First-principles data

BaCaHfTiO6 in F-43m was studied in DFT-r2SCAN, where its ΔE_f equals -3.46 eV per atom.
Co3NiSi8 in Cmmm (biaxially strained by -4.5% in the (001) plane) was studied in MACE-MPA-0 (machine-learned potential), where its energy difference ΔE with respect to the unstrained lattice equals 63.69 meV per atom and its average in-plane stress (σ_xx + σ_yy)/2 (tensile > 0) equals -18.23 GPa.
TiMoS2Se2 in P3m1 (-1.5% uniaxial deformation along [1-100], cell otherwise fixed) was studied in PBE+D3(BJ), where its mean nearest-neighbour distance equals 2.442 angstrom, its minimum first-shell coordination distance d_min of S equals 2.385 angstrom and its longest S–neighbour distance in the first coordination sphere equals 2.414 angstrom.
Within PBE+D3(BJ), LaYC2I2 in Cm (biaxially strained by +3.6% in the (001) plane) is found to have a volume per atom of 27.0 Å³/atom.
Within PET-OMat-S (machine-learned potential), Y5Ga2N7 in R3m is found to have an elastic stiffness coefficient c44 of 24.25 GPa, an isotropic Poisson ratio (VRH) of 0.360, a speed of sound (longitudinal, polycrystalline) of 5.705 km s⁻¹, a speed of sound (shear waves, polycrystal) of 2.669 km s⁻¹ and a Debye temperature (elastic) of 350.8 K.
ordered Ga0.75Al0.25N in Pm (biaxially strained by -2% in the (001) plane) was studied in DFT-PBEsol, where its volume per atom equals 10.8 Å³/atom.
Within DFT (LDA), CeRuPO in P4/nmm (under 5 GPa pressure) is found to have a magnetization M of 0.10 μ_B/atom. Experimentally, CeRuPO (P4/nmm) has a net moment of 0.107 μB/atom (the saturation moment along c, smaller than in the basal plane, at 2 K, by magnetisation measurements, on a single crystal).
Pt4AlTlP3I3 in P3m1 (under uniaxial strain of -3% in the [0001] direction) was studied in DFT-PBEsol, where its density of states within about 0.4 eV of the Fermi energy equals 0.414 states/eV per atom, its energy difference ΔE with respect to the unstrained lattice equals 2.127 meV per atom and its uniaxial stress (tension positive) equals -1.182 GPa.
Rb2SrPbBr6 in P21/c was studied in SevenNet-0 (machine-learned potential), where its volume per atom equals 40.0 Å³/atom.
Within DFT-r2SCAN, La3Ag3Si2Ge in P-6 (remark: doubtful) is found to have a density of states within about 0.2 eV of the Fermi energy of 0.114 states/eV per atom.
Within DFT-r2SCAN, ordered Ge1.5Sn1.5N4 in Pm (remark: doubtful) is found to have a reciprocal of the direction-averaged inverse hole effective mass of 2.586 m_e.
GeSi11 in C2 was studied in r2SCAN+rVV10, where its volume per atom equals 20.2 Å³/atom.